crystal & symmetry & case & method & remark & result & measured \\
\hline
Au & Fm-3m & - & PBEsol & - & DOS within ~0.2 eV of E$_F$ 0.284 states/eV per atom; Fermi velocity averaged over the Fermi surface 13.37 10⁵ m/s; arithmetic mean of the Voigt and Reuss shear moduli 23.71 GPa; Young's modulus (Voigt–Reuss–Hill average) 68.05 GPa; C$_{44}$ 35.08 GPa; polycrystalline transverse sound velocity 1.110 km/s & shear modulus = 27 GPa (approximate value), Young's modulus = 79 GPa (annealed), C44 = 42 GPa (cubic, single crystal, 296.5 K), transverse speed of sound = 1.2 km/s (polycrystal, 295 K) \\
MgSO & R3m, No. 160 & ε$_{biax}$ = +1.6% in the (0001) plane, all other strains zero & vdW-DF & - & total energy per atom referenced to zero strain 3.411 meV atom⁻¹; mean in-plane normal stress in the tension-positive convention 2.213 GPa & - \\
LaYAl$_2$O$_6$ & P4/mmm, No. 123 & applied [110]–[001] shear of +2.25% & PBE & - & avg. NN distance r$_{NN}$ 2.033 angstrom & - \\
wurtzite gallium bismuthide & - & - & PBE & doubtful & DOS within ~0.2 eV of E$_F$ 0.060 states/eV per atom & - \\
Cs2Sn2Cl3Br3 & P4mm & - & PBE+D3 & - & electron effective mass 0.13 m_0 & - \\
Zn$_6$SeTe$_5$ & P3m1, No. 156 & -1% uniaxial deformation along [1-100] & PBEsol & - & electron effective mass 0.11 m_0 & - \\
vacancy-ordered double perovskite cesium hexachloroplumbate(IV) & - & pressure: 1.5 GPa & PW91 & - & theoretical smallest valence-to-conduction band gap at the same k-point 1.191 eV & - \\
Mn$_2$FeCo & P4mm, No. 99 & -1.5% biaxial strain parallel to (110) & PBEsol & - & total magnetic moment per atom 1.68 Bohr magnetons per atom & - \\
Y$_2$MnIrPb$_2$ & P-4m2, No. 115 & - & RPBE & - & total magnetic moment per atom 0.67 Bohr magnetons per atom & - \\
Hg$_2$Zn$_5$S$_6$Te & R3m, No. 160 & - & PBE+D3 & - & formation energy -0.62 eV/atom & - \\
BaPbTi$_2$O$_6$ & I4mm, No. 107 & +1% biaxial strain parallel to (110) & PBEsol & - & theoretical band gap 2.13 eV & - \\
Al4PAs3 & I-42m & - & PBE & - & cell volume per atom 22.8 Å3/atom & - \\
InAlAsSb & Pmm2 & - & PET-OMat-S (machine-learned potential) & - & arithmetic mean of the Voigt and Reuss shear moduli 26.23 GPa; Young's modulus (Voigt–Reuss–Hill average) 66.78 GPa & - \\
CdZnTe$_2$ & R3m, No. 160 & - & PBE+D4 & - & theoretical band gap 0.70 eV & - \\
t-hafnium oxide & - & uniaxial [001] strain of +1%, laterally clamped & HSE06@PBE & - & theoretical band gap 6.49 eV & unstrained HfO2 (phase not stated): band gap = 6.0 eV \\
Zr$_4$CN$_3$ & Pm-3m, No. 221 & -1.5% biaxial strain parallel to (001) & PET-MAD-S 1.6 (machine-learned potential) & - & cell volume per atom 12.1 Å3/atom & - \\